[MEAM (force field)] L10 CoPt (P4/mmm), -2.25% biaxial strain in the (001) plane: V/N = 13 Å^3/atom; vs expt.: unstrained CoPt (P4/mmm): volume 13.34 Å³/atom (diffraction)
[BLYP] InMn₂Rh₃ (P4/mmm), -1.6% uniaxial strain along [001]: density of states within about 0.2 eV of the Fermi energy = 0.634 states/eV per atom, spin polarization around the Fermi energy = 70.15 %, highest spin moment of any atom = 3.408 μ_B